{"compound": "Pb3S2Se", "space_group": "Immm", "method": "PBEsol", "lowest zone-center optical phonon frequency (negative if imaginary) [cm^-1]": 35.58}
{"compound": "CsLaIn2I6", "space_group": "R3", "method": "r²SCAN+D3(BJ)", "remark": "doubtful: it includes the strain energy of another functional's geometry", "formation enthalpy [eV atom⁻¹]": -1.45}
{"compound": "MgHgTe2", "space_group": "Pmn21", "method": "TASK", "hole effective mass m_h* harmonically averaged over directions [m0]": 0.296}
{"compound": "MnCo2Sn", "space_group": "Fm-3m", "system": "+3.38% shear strain between [110] and [001]", "method": "PBEsol+DMFT", "maximum dynamically screened moment of a d shell in the paramagnetic state [μ_B]": 3.556, "largest equal-time local magnetic moment of any d shell [μ_B]": 3.705}
{"compound": "tetrataenite (NiFe)", "system": "uniaxial strain ∥ [100]: -3%", "method": "PBEsol", "magnetic moment [Bohr magnetons per atom]": 1.54, "measured": "unstrained Fe0.5Ni0.5 (alloy, Fm-3m): saturation moment per atom 1.69 μB (experimental value quoted from Swartzendruber et al.)"}
{"compound": "Li2MgZnN2", "space_group": "R3m", "method": "HSE06", "computed minimum direct band gap [eV]": 2.635}
{"compound": "GeHf2SiSb2", "space_group": "P-4m2", "system": "same cell size and shape as GeNb2SiSb2", "method": "optB86b-vdW", "mean density of states in a window of roughly ±0.2 eV centred on E_F [states/eV per atom]": 0.310}
{"compound": "Pb2SiO4", "space_group": "I4/mmm", "method": "RPA@r²SCAN", "formation enthalpy [eV atom⁻¹]": -1.83, "measured": "Pb2SiO4 (phase not stated): formation enthalpy -1363.1 kJ/mol (298 K)"}
{"compound": "CdHgSe2", "space_group": "R3m", "method": "r²SCAN+rVV10", "remark": "without LO-TO splitting", "top zone-centre optical mode [cm^-1]": 199}
{"compound": "Be2Zn3S3Se2", "space_group": "R3m", "method": "PET-OMat-S (machine-learned potential)", "remark": "without LO-TO splitting", "top zone-centre optical mode [cm^-1]": 582}
{"compound": "AuBiS2", "space_group": "R-3m", "system": "-1.5% isotropic strain within the (0001) plane", "method": "r2SCAN", "elastic strain energy [meV per atom]": 2.066, "average in-plane normal stress (+ tensile, − compressive) [GPa]": -0.780}
{"compound": "Zr2SSeTe2", "space_group": "P3m1", "method": "rVV10", "remark": "without LO-TO splitting", "top zone-centre optical mode [cm^-1]": 292}
{"compound": "Ti2Co", "space_group": "I4/mmm", "method": "LDA", "cell volume per atom [Å³/atom]": 13.3, "measured": "Ti2Co (Fd-3m): volume 12.70 Å³/atom (diffraction)"}
{"compound": "OsGa3", "space_group": "P42/mnm", "system": "+2.4% isotropic strain within the (001) plane", "method": "r2SCAN", "lattice parameter a [Å]": 6.639, "c-axis length [Å]": 6.615, "ρ [g cm⁻³]": 9.100, "average nearest-neighbour interatomic distance [Å]": 2.483, "shortest Os–neighbor distance in the first coordination shell [Å]": 2.480, "longest center-to-vertex distance in the Os coordination polyhedron [Å]": 3.022}
{"compound": "PdCuZn2", "space_group": "P4/mmm", "method": "HSE06", "computed bandgap energy [eV]": 0.00}
{"compound": "Ti2ZnN MAX phase", "system": "uniaxial strain ∥ [1-100]: +1.2%", "method": "LDA", "mean density of states in a window of roughly ±0.2 eV centred on E_F [states/eV per atom]": 0.548}
{"compound": "BeCd3Se2Te2", "space_group": "C2", "method": "SevenNet-0 (machine-learned potential)", "cell volume per atom [Å³/atom]": 29.0}
{"compound": "SrGeCl6", "space_group": "Fm-3m", "method": "BEEF-vdW", "Hill-averaged shear modulus G_H [GPa]": 8.23, "Hill Young's modulus E_H [GPa]": 21.98, "elastic stiffness coefficient c11 [GPa]": 55.55, "elastic stiffness coefficient c12 [GPa]": 5.69, "elastic stiffness coefficient c44 [GPa]": 3.03}
{"compound": "ScAgCuIn", "space_group": "F-43m", "system": "-2% isotropic strain within the (001) plane", "method": "HSE06", "remark": "without LO-TO splitting", "top zone-centre optical mode [cm^-1]": 220}
{"compound": "RbHCl2", "space_group": "I4/mcm", "method": "PET-OMat-S+D3(BJ) (machine-learned potential)", "Hill-averaged shear modulus G_H [GPa]": 7.23, "Hill Young's modulus E_H [GPa]": 18.61, "elastic stiffness coefficient c11 [GPa]": 26.04, "elastic stiffness coefficient c12 [GPa]": 13.83, "elastic stiffness coefficient c13 [GPa]": 8.67, "elastic stiffness coefficient c33 [GPa]": 19.74}
{"compound": "Na2TeF6", "space_group": "P-31m", "method": "SevenNet-l3i5+D3(BJ) (machine-learned potential)", "formation enthalpy [eV atom⁻¹]": -2.52}
{"compound": "BaCa2O3", "space_group": "Immm", "method": "MS1", "cell volume per atom [Å³/atom]": 17.3}
{"compound": "K2InBiI4Br2", "space_group": "P1", "method": "LDA", "effective mass of electrons [m0]": 0.23}
{"compound": "rock-salt CaO", "system": "uniaxial strain ∥ [110]: -3%", "method": "r2SCAN", "remark": "without LO-TO splitting", "top zone-centre optical mode [cm^-1]": 320, "measured": "unstrained CaO (Fm-3m): highest zone-centre phonon 295 cm⁻¹ (infrared dielectric response)"}